Simulation summary

According to r²SCAN-L, ZrPtPd2 (space group P4/mmm) has a DOS within ~0.4 eV of EF of 0.550 states/eV per atom. At the PBEsol+D3(BJ) level, SrCaSi (space group P31m, no. 157) (remark: doubtful: the k-points may have missed a band edge, or a crossing of bands) shows a calculated HOMO-LUMO energy gap ΔEHL of 0.019 eV. According to r²SCAN+rVV10, a neutral tellurium monovacancy (next to 6 Bi) in Ge₂Bi₂S₂Te₃ (space group R3m, no. 160) (36-atom supercell, referenced to the pure elements) has an energy of formation of 1.83 eV. At the DFT (r2SCAN) level, the (010) surface of Ca3Cu4Si2 (space group C2/m) (8.0 Å film) shows an average nearest-neighbour interatomic distance of 2.509 Å, a slab thickness between the outermost nuclei of 6.364 Å and a minimum distance between any two atoms of 2.263 Å. At the vdW-DF-cx level, the (010) surface of Ag4Al3 (space group Cm) (5.9 Å film) shows a work function φ of 4.03 eV. According to hybrid DFT (HSE06), a neutral silver monovacancy in AgCu₂Al₄ (space group R3̄m, no. 166) (28-atom supercell, referenced to the pure elements) (remark: doubtful: it includes the strain energy of another functional's geometry) has an energy of formation of 0.72 eV. According to hybrid DFT (HSE06), a substitutional tungsten impurity at the titanium site in Sc₃Ti₂TaN₆ (space group C2/m, no. 12) (on 1 of 6 sublattice sites) (remark: doubtful: it includes the strain energy of another functional's geometry) has a ΔE_sub of 3.48 eV. At the DFT (r2SCAN) level, a substitutional nickel impurity at the boron site in BN (boron nitride) (space group F4̄3m, no. 216) (on 1 of 27 sublattice sites) shows a lattice parameter along the a axis of 3.643 Å, a ⟨dNN⟩ (dopant site, 4-fold coordination) of 1.781 Å and a relative change in mean atomic volume of 2.768 %. According to PET-OMat-S (machine-learned potential), a neutral K vacancy (site 2 of 2) in K4Cu2AsSb (space group Amm2) (32-atom cell, from the pure elements) has an energy of formation of 0.91 eV. According to DFT (r2SCAN), CrCo₈ (space group I4/mmm, no. 139) has a V/N of 10.9 Å³ per atom. At the r²SCAN+rVV10 level, the (001) surface of Mn3Si4 (space group I4/mmm) (9.2 Å film) shows a work function φ of 4.08 eV. At the DFT (r2SCAN) level, SrSiVBiO8 (space group P3) shows a maximum phonon frequency at Γ (simulation cell) of 968.6 cm⁻¹. At the r²SCAN+rVV10 level, a nanosheet of Mn₂SSe₂ (space group R3̄m, no. 166) (2-layer-thick film) shows a DOS within ~0.2 eV of EF of 0.251 states/eV per atom, a spin polarization near the Fermi level of 99.96 %, a maximum spin magnetic moment on a single atom of 4.019 μB and an orbital magnetic moment μL of the most magnetic species of 0.014 μB. According to hybrid DFT (HSE06), FrTlCl3 (space group R-3) has a calculated HOMO-LUMO energy gap ΔEHL of 2.191 eV. At the DD-PBE0 level, GaBN2 (space group Amm2) shows a calculated band gap of 4.20 eV. At the DFT (r2SCAN) level, a neutral K interstitial in KBaTa2O6 (space group Fm-3m) (30-atom cell, from the pure elements) (remark: doubtful) shows an energy of formation of 6.17 eV. According to DFT (r2SCAN), a thin (0001)-oriented layer of Ca₃Mg₄Y₂ (about 10 Å thick, orientation given in the ordered crystal's axes, with strontium in place of the outermost calcium) has a DOS within ~0.2 eV of EF of 1.008 states/eV per atom. At the HSE12s level, a thin (112̄0)-oriented layer of KNaGe₂As₂ (thickness ~8 Å, Li replacing the outermost Na atoms) (remark: doubtful: the cells may differ in a second way, such as a distortion that only some of them made, so their differences needn't come from the stated change) shows a calculated band gap of 1.15 eV. According to DFT (r2SCAN), ZnCu₃Sn₃SiP₈ (space group C2, no. 5) has an average distance d_avg from Zn to the 4 nearest atoms of 2.345 Å and an average distance d_avg from Cu to the 4 nearest atoms of 2.274 Å. At the DFT (PBEsol) level, La3Ru2Sn7 (space group P2/m) shows a DOS within ~0.4 eV of EF of 0.635 states/eV per atom. At the DFT (PBEsol) level, a substitutional lithium impurity at the niobium site in NbAu₂ (space group P6/mmm, no. 191) (on 1 of 9 sublattice sites) (remark: doubtful) shows a ΔE_sub of 0.16 eV. According to hybrid DFT (HSE06), a substitutional rhenium impurity at the niobium site in scheelite lanthanum niobate (on 1 of 8 sublattice sites) (remark: doubtful) has a calculated width of the largest electronic gap close to EF of 2.437 eV. Measurements on undoped LaNbO4 (monoclinic fergusonite, C2/c) find a band gap of 4.35 eV (powder, UV-vis diffuse reflectance). According to DFT (r2SCAN), a substitutional rhenium impurity at the hafnium site (12-fold site) in Hf₅Te₄ (space group I4/m, no. 87) (on 1 of 15 sublattice sites) has a DOS within ~0.4 eV of EF of 0.542 states/eV per atom. At the PET-OMAD-S (machine-learned potential) level, a neutral N interstitial in TiTaAl4 (space group I-4m2) (24-atom cell, from the pure elements) shows an energy of formation of -1.22 eV.